Task: estimate the MACE-MPA-0 (machine-learned potential) result for tetragonal Cl6Cs2LaNa (space group P4/mmm, #123) (at 6 GPa).
Answer: volume per atom 29 Å^3/atom

Task: estimate the PW91 result for tetragonal TaW2 (space group I4/mmm, #139).
Answer: N(E) within ~0.2 eV of EF 0.362 states/eV per atom and mean Fermi speed 8.296 10⁵ m/s

Q: What does PBEsol give for tetragonal ordered InP0.6As0.4 (space group I-4m2, #119)?
A: The volume per atom is 26 Å^3/atom.

Task: estimate the GFN1-xTB (tight binding) result for trigonal ordered AlP0.5As0.5 (space group P3m1, #156) (+3.6% shear strain between [0001] and [1-100]).
Answer: strain energy Es 2.266 meV atom⁻¹ and stress in shear 0.934 GPa

Q: What does MACE-MPA-0 (machine-learned potential) give for tetragonal N5NbZr4 (space group I4/mmm, #139)?
A: The lowest optical phonon frequency at Γ (imaginary shown as negative) is 80.06 cm-1.

Task: estimate the CHGNet 0.3.0 (machine-learned potential) result for LaLuAl2O6 (space group R3) (-0.5% biaxial strain in the (0001) plane).
Answer: strain energy Es 0.639 meV atom⁻¹ and average in-plane stress (σxx + σyy)/2 (tensile > 0) -1.912 GPa

Q: What does LAK give for orthorhombic Ag3In3Sb2 (space group Pmm2, #25) (at 4 GPa)?
A: The computed band-gap energy is 0.0 eV.

Task: estimate the PBE result for orthorhombic ordered W0.5Mo0.5 (space group Cmmm, #65) (-3% biaxial strain in the (001) plane).
Answer: volume per atom 15 Å^3/atom

Q: What does PBEsol give for a freestanding sheet of ordered W0.5Mo0.5Te2?
A: The average two-dimensional elastic modulus E2D is 92.40 N/m.

Task: estimate the r2SCAN+D3(BJ)-ATM result for KLaHf2O6 (space group P4/mmm) (at 1.5 GPa).
Answer: lowest optical phonon frequency at Γ (imaginary shown as negative) -41.83 cm-1

Task: estimate the PBE result for trigonal AlLaN3Sc (space group P3m1, #156).
Answer: computed band-gap energy 0.0 eV

Task: estimate the r2SCAN result for hexagonal AsCoRh (space group P-62m, #189).
Answer: theoretical density 9.435 g/cm³, average distance from each atom to its closest neighbor 2.415 Å, lattice parameter a 6.353 Å, unit-cell edge length c 3.576 Å and mean Co-site bond distance (CN = 11) 2.734 Å

Q: What does r2SCAN give for tetragonal NaSbZn (space group P4/nmm, #129)?
A: The lattice parameter a is 4.427 Å, the unit-cell edge length c is 7.427 Å, the theoretical density is 4.795 g/cm³ and the average distance from each atom to its closest neighbor is 2.919 Å.
As measured, NaSbZn (P4/nmm) has a = 4.42, c = 7.478 Å (tetragonal PbClF (Cu2Sb) type, single crystal, 173 K, single-crystal X-ray diffraction).

Task: estimate the PBE result for gamma-VH2 (space group Fm-3m).
Answer: theoretical density 4.717 g/cm³, average distance from each atom to its closest neighbor 1.823 Å, lattice parameter a 4.209 Å and mean V-site bond distance (CN = 8) 1.823 Å
Measurements on VH2 (Fm-3m) find a density of 4.55 g/cm³ and a = 4.275 Å (CaF2 type).

Q: What does PBEsol give for monoclinic AlGaN6Sc4 (space group C2/m, #12) (+2.4% biaxial strain in the (001) plane, other dimensions held)?
A: The hole effective mass (harmonic mean over directions) is 0.429 m0, the strain energy Es is 19.54 meV atom⁻¹ and the average in-plane stress (σxx + σyy)/2 (tensile > 0) is 11.85 GPa.

Task: estimate the PBEsol result for a freestanding sheet of HfSSe3Sn (remark: doubtful).
Answer: vacuum work function 5.9 eV

Task: estimate the r2SCAN result for orthorhombic CoNiPdSi6 (space group Imm2, #44).
Answer: E_f -0.3 eV/atom

Q: What does r2SCAN give for orthorhombic IrMoO5 (space group Amm2, #38) (-2.4% biaxial strain in the (001) plane)?
A: The N(E) within ~0.2 eV of EF is 0.230 states/eV per atom and the average in-plane stress (σxx + σyy)/2 (tensile > 0) is -15.53 GPa.

Task: estimate the PBE result for ZrSnO4 (space group P21).
Answer: computed band-gap energy 2.9 eV

Task: estimate the LDA result for cubic EuMg (space group Pm-3m, #221) (-3% uniaxial strain along [001]).
Answer: mean Fermi speed 4.740 10⁵ m/s and maximum local spin moment 7.213 μB

Q: What does PBEsol give for rhombohedral HgSeTe3Zn3 (space group R3m, #160)?
A: The theoretical density is 6.329 g/cm³, the average distance from each atom to its closest neighbor is 2.607 Å, the lattice parameter a is 4.293 Å, the unit-cell edge length c is 42.33 Å and the mean Zn-site bond distance (CN = 4) is 2.611 Å.

Task: estimate the PBEsol result for Fe3AlSi (space group Pm-3m).
Answer: net spin moment 1.0 μB/atom

Task: estimate the PBE result for rhombohedral BiF4Na (space group R-3m, #166).
Answer: E_f -2.5 eV/atom

Q: What does PBEsol give for BaPbTi2O6 (space group P4mm)?
A: The volume per atom is 12 Å^3/atom.